Computed values

When C6H2B2Cl2O4 (P-1) is measured, the volume is 13.04 Å³/atom (100 K, diffraction). HSE06+D3 gives C6H2B2Cl2O4 (P-1) a volume per atom of 13.5 Å^3/atom. MACE-MPA-0 (machine-learned potential) predicts that Pb2Cd6Se7S (Cm) has a volume per atom of 25.3 Å^3/atom. MS0 gives RbTe (Pbam) a volume per atom of 41.5 Å^3/atom. Measurements on AuCu3 (Pm-3m) find a volume of 13.08 Å³/atom (diffraction). PET-OMat-S (machine-learned potential) gives AuCu3 (Pmm2) a volume per atom of 13.5 Å^3/atom. GGA-PBEsol predicts that V5Co7 (C2/m) has a volume per atom of 11.0 Å^3/atom. rMS-RPBEl predicts that In3Al2As2Sb3 (R3m) has a volume per atom of 30.8 Å^3/atom. PET-OMAD-S (machine-learned potential) gives Nb3C2N (Immm) a volume per atom of 10.9 Å^3/atom. PET-OMat-S (machine-learned potential) predicts that HfNiGa (P-62m) (ε_biax = +3% in the (0001) plane) has a volume per atom of 15.7 Å^3/atom. MACE-MPA-0 (machine-learned potential) predicts that Ca2MnZnO2SeS (P3m1) has a volume per atom of 19.0 Å^3/atom. When S2As2O9 (P21/c) at ambient pressure is measured, the volume is 14.13 Å³/atom (diffraction). rVV10 gives S2As2O9 (P2_1/c) (at 0.5 GPa) a volume per atom of 13.6 Å^3/atom. GGA-PBEsol predicts that AgAlFBr3 (P1) has a volume per atom of 29.5 Å^3/atom. r2SCAN+D3(BJ) predicts that Zr3NbSe8 (P-6m2) has a volume per atom of 24.3 Å^3/atom.